Computed values

monoclinic aluminum tantalate (AlTaO$_{4}$) [C2/m, No. 12], (0 0 1)-oriented surface, 12.4 Å thick film / PBE0@PBE / calculated direct gap E$_{g}$,dir: 6.577 eV
tetragonal gallium aluminum antimonide Ga$_{2}$AlSb$_{3}$ [I$\bar{4}$m2, No. 119], (1 0 0)-oriented surface, 8.8 Å thick film / HSE06@PBE / calculated direct gap E$_{g}$,dir: 1.212 eV
ilmenite-type MgGeO3 [R-3] / HSE06@PBE / calculated direct gap E$_{g}$,dir: 6.134 eV [lab value: MgGeO3 (Pbca): optical gap 5.68 eV (polycrystal, 295 K, diffuse reflectance)]
tetragonal LaSbTe [P4/nmm, No. 129], (1 0 0)-oriented surface, 8.7 Å thick film / PBEsol (remark: doubtful: the gap is so narrow that the bands may be crossed or inverted) / calculated direct gap E$_{g}$,dir: 0.157 eV